First-principles data

Formula, Space group, System, Method, Remark, Result, lab value
cubic RbCoF3, Pm-3m, -, optB86b-vdW, -, spin moment per Co atom 2.49 μB, "RbCoF3 (phase not stated): ordered moment 3 μB (for Co, 4.2 K)"
orthorhombic Rb2CuCl4, Cmce, -, PBE+D3, -, aggregate shear modulus 7.74 GPa; tensile modulus (isotropic) 20.1 GPa; Poisson's ratio (polycrystalline average) 0.297; C11 43.5 GPa; C12 12.2 GPa; C13 12.2 GPa, -
alpha-Ta2C, P-3m1, -, DFT-PBEsol, -, atomic volume 13.6 Å³/atom, "volume 13.77 Å³/atom (293 K, diffraction)"
orthorhombic SiSe2, Ibam, on the r2SCAN+rVV10 structure, r2SCAN0, -, theoretical direct gap E_g^dir 3.77 eV, -
chalcopyrite ZnSnAs2, I-42d, -, AM05, -, atomic volume 25.2 Å³/atom, volume 25.04 Å³/atom (diffraction)
rock salt KBr, -, -, "r2SCAN+rVV10, at 300 K with vibrations", -, atomic volume 36.1 Å³/atom, volume 35.94 Å³/atom (diffraction)
rock-salt BaO, Fm-3m, -, PBE+D3, without LO-TO splitting, highest phonon wavenumber at q = 0 (without LO–TO splitting) 88 cm^-1, highest zone-centre phonon 146 cm⁻¹ (infrared TO mode)
Cu2O(SO4), C2/m, -, "MACE-MPA-0 (a learned potential that was trained on PBE), at its own relaxed structure and not DFT's", -, atomic volume 12.5 Å³/atom, volume 11.94 Å³/atom (diffraction)
monoclinic NaB3O5, P21/c, -, vdW-DF3-opt2, -, theoretical band gap 5.12 eV, -
NaCl-type KI, -, -, HSEsol, "of the electrons alone, at long wavelengths", n 1.66; birefringence δ 0.000, "refractive index 1.667 (cubic, at 589 nm)"
BiTeI, P3m1, -, rev-vdW-DF2, -, unit-cell parameter a 4.377 Å; c 6.919 Å, "a = 4.336, c = 6.84 Å"
B2 RhAl, Pm-3m, -, B3LYP, -, formation energy per atom -1.35 eV per atom, "formation enthalpy -212.7 kJ/mol (powder, direct synthesis calorimetry)"
L21 Ni2VGa, -, -, vdW-DF3-opt2, -, spin moment per Ni atom 0.00 μB; spin moment per V atom 0.00 μB, -
cubic Co3Al2Si3O12, Ia-3d, -, B3LYP, -, theoretical band gap 4.80 eV, -
rhombohedral BiSbTeSe2, R3m, -, revPBE, "it relaxed far from the starting structure; of the electrons alone, at long wavelengths", n 3.60; birefringence δ 2.33, -
delta-AlO(OH), Pmn21, -, BLYP, -, aggregate shear modulus 108 GPa; tensile modulus (isotropic) 247 GPa; Poisson's ratio (polycrystalline average) 0.146; C11 388 GPa; C12 67.3 GPa; C13 105 GPa, "shear modulus 145.2 GPa (single crystal, Brillouin scattering)"